Compound & Space group & Case & expt. & Theory & Average volume per atom [Å³ per atom] \\
\hline
α-iron & - & - & volume 11.73 Å³/atom (diffraction) & DFT (PBE) & 11 \\
Hf3N4 (hafnium(IV) nitride) & I-43d & - & - & PET-OMAD-S (machine-learned potential) & 15 \\
ReWS3Se & P3m1 & - & - & PBE+D3(BJ) & 18 \\
AlGa5As6 & P31m & - & - & GFN1-xTB (tight binding) & 24 \\
orthorhombic ZnSiN2 & Pna21 & -1% uniaxial strain along [010] & - & CHGNet 0.3.0 (machine-learned potential) & 11 \\
ordered W0.5Mo0.5Zn6 & R-3m & -4.5% biaxial strain in the (0001) plane & - & PW91 & 15 \\
TaTiBa2O6 & P4/mmm & -3% biaxial strain in the (110) plane & - & DFT (PBE) & 13 \\
ordered PbZnSeTe0.5S0.5 & P3m1 & - & - & DFT (PBEsol) & 29 \\
ordered Si0.5Ge0.5 & Cm & +1.6% biaxial strain in the (001) plane & - & DFT (PBE) & 23 \\
CuAlSSe & R3m & -1.5% biaxial strain in the (11-20) plane & - & PET-MAD-S 1.6 (machine-learned potential) & 20 \\
ordered NaTa0.5Nb0.5O3 & R3 & -1.5% biaxial strain in the (0001) plane & - & DFT (PBE) & 13 \\
Ta2Si3C5 & I-4m2 & - & - & DFT (PBEsol) & 12 \\